First-principles data

Formula, Space group, Method, Volume [Å³ per atom], experiment
Li3PdSi2, I41/amd, DFT (r2SCAN), 12.9, -
CuScSe2, P3m1, HSE06+D3, 20.1, -
BrIPd, I41, r2SCAN+rVV10, 29.7, -
N4ReSr3, Fmm2, DFT (r2SCAN), 17.1, -
rutile chromium(IV) oxide, -, r2SCAN+U, 9.5, volume 9.50 Å³/atom (diffraction)
Br6SbY, P312, r2SCAN+rVV10, 33.9, -
La3Pt2, R-3, DFT (r2SCAN), 28.0, -
Cl2HfK4Te3, P21/m, r2SCAN+rVV10, 32.7, -
IrLi2Sb, F-43m, r2SCAN+rVV10, 14.9, -
BeBr5NaPd, Pm, r2SCAN+rVV10, 26.4, -
INO5, Cm, r2SCAN+rVV10, 17.2, -
Br4GeRb2, I4/mmm, r2SCAN+rVV10, 35.7, -
ferruccite (sodium borofluoride), Cmcm, DFT (r2SCAN), 11.6, volume 12.11 Å³/atom (diffraction)
GeAs2Te4, R-3m, r2SCAN+rVV10, 27.5, -
CuHgIS, Pna21, r2SCAN+rVV10, 25.8, volume 26.18 Å³/atom (diffraction)
F2O6P2Zr, P-3m1, r2SCAN+rVV10, 13.4, -
B4HfMo, P6/mmm, DFT (r2SCAN), 9.3, -
H4LaNi, Cmcm, DFT (r2SCAN), 9.5, -
AuBrO, P21/c, r2SCAN+D4, 20.6, -
Br2I2Pt, I4/mmm, rev-vdW-DF2, 29.4, -
GeLa3Se3Sr, Pm-3m, DFT (r2SCAN), 29.6, -
AgCdSr2, Fm-3m, DFT (r2SCAN), 31.3, -
LiGaRh4O8, F-43m, DFT (r2SCAN), 10.9, -
CaPdP, P-6m2, DFT-PBEsol, 19.3, -